Calculated properties

Q: What does r2SCAN+U give for Mg5O2(AsO4)2 (space group P-1)?
A: The average volume per atom is 11.9 Å³ per atom.

Task: estimate the r2SCAN+rVV10 result for BiScS2 (space group R-3m).
Answer: average volume per atom 24.4 Å³ per atom

Q: What does r²SCAN give for HfVO4 (space group P2/c)?
A: The average volume per atom is 10.3 Å³ per atom.

Q: What does r²SCAN give for Al2TcCl6 (space group Fm-3m)?
A: The average volume per atom is 25.5 Å³ per atom.

Task: estimate the r²SCAN result for HgTeO3 (space group P-1).
Answer: average volume per atom 15.9 Å³ per atom

Q: What does r2SCANh give for Bi3AlO6 (space group Cmc21)?
A: The average volume per atom is 15.2 Å³ per atom.

Q: What does r2SCAN+rVV10 give for Cs2Ag2ZrSe4 (space group P42/mcm)?
A: The average volume per atom is 31.2 Å³ per atom.

Task: estimate the vdW-DF3-opt2 result for CuAsTe (space group Pnma).
Answer: average volume per atom 24.9 Å³ per atom

Q: What does r²SCAN give for La2HgO2 (space group I4/mmm)?
A: The average volume per atom is 22.3 Å³ per atom.

When Sb2AsS2 (C2/m) is measured, the volume is 24.04 Å³/atom (diffraction).
Task: estimate the r²SCAN result for Sb2AsS2 (space group C2/m).
Answer: average volume per atom 25.5 Å³ per atom

Measurements on Fe2(C2O4)(HPO4)2·4H2O (P21/c) find a volume of 9.59 Å³/atom (120 K, diffraction).
Task: estimate the r2SCAN+U result for Fe2(C2O4)(HPO4)2·4H2O (space group P21/c).
Answer: average volume per atom 9.7 Å³ per atom

As measured, Cu2FeGeS4 (I-42m) has a volume of 18.63 Å³/atom (diffraction).
Task: estimate the r²SCAN result for Cu2FeGeS4 (space group Pmn21).
Answer: average volume per atom 18.5 Å³ per atom

Task: estimate the r²SCAN result for ThPt2 (space group I4/mmm).
Answer: average volume per atom 21.1 Å³ per atom

Task: estimate the HSE result for BaSrNBr (space group R-3m).
Answer: average volume per atom 26.8 Å³ per atom

Experimentally, Zn3As2O6 (P21/c) has a volume of 15.22 Å³/atom (120 K, diffraction).
Q: What does r²SCAN give for beta-Zn3As2O6?
A: The average volume per atom is 15.4 Å³ per atom.

Q: What does r²SCAN give for Ta3AlC (space group Cmcm)?
A: The average volume per atom is 14.8 Å³ per atom.

Q: What does r²SCAN give for InZr4N3 (space group P63/mmc)?
A: The average volume per atom is 14.7 Å³ per atom.

Task: estimate the r²SCAN result for ZrMo7 (space group P4/mmm).
Answer: average volume per atom 16.2 Å³ per atom

Q: What does HSE give for Sr3MoO6 (space group P21/c)?
A: The average volume per atom is 14.6 Å³ per atom.

Task: estimate the r²SCAN result for Mg3CdO4 (space group Pmn21).
Answer: average volume per atom 12.8 Å³ per atom

Q: What does r²SCAN give for Sr2Ir2Ge (space group Immm)?
A: The average volume per atom is 22.6 Å³ per atom.

Measurements on LiB3O5 (Pna21) find a volume of 8.95 Å³/atom (223 K, diffraction).
Q: What does r2SCANh give for LBO (LiB3O5) (space group Pna21)?
A: The average volume per atom is 8.8 Å³ per atom.

Q: What does HSE give for BeCdGe2As4 (space group I-42m)?
A: The average volume per atom is 22.3 Å³ per atom.

Q: What does r²SCAN give for Ga4As3P (space group P-43m)?
A: The average volume per atom is 22.1 Å³ per atom.

When MnVSbO6 (Pbcn) is measured, the volume is 11.01 Å³/atom (diffraction).
Q: What does r2SCAN+U give for MnVSbO6 (space group Pbcn)?
A: The average volume per atom is 11.0 Å³ per atom.

Task: estimate the r²SCAN result for Co4NiCd5 (space group P4/mmm).
Answer: average volume per atom 15.5 Å³ per atom

Task: estimate the r2SCAN+U result for glaserite-type Na3Fe(PO4)2.
Answer: average volume per atom 11.3 Å³ per atom

Task: estimate the r²SCAN result for Sr4V2O9 (space group P-3c1).
Answer: average volume per atom 14.2 Å³ per atom

Q: What does r²SCAN give for Hf4C3N (space group R-3m)?
A: The average volume per atom is 12.3 Å³ per atom.

Task: estimate the r2SCAN+rVV10 result for Sr3ThSe7 (space group Imm2).
Answer: average volume per atom 28.9 Å³ per atom

Task: estimate the r2SCAN+rVV10 result for Sr3Pd2 (space group I4/mmm).
Answer: average volume per atom 30.4 Å³ per atom

Task: estimate the r2SCAN+rVV10 result for MgCd3Se4 (space group I-42m).
Answer: average volume per atom 27.8 Å³ per atom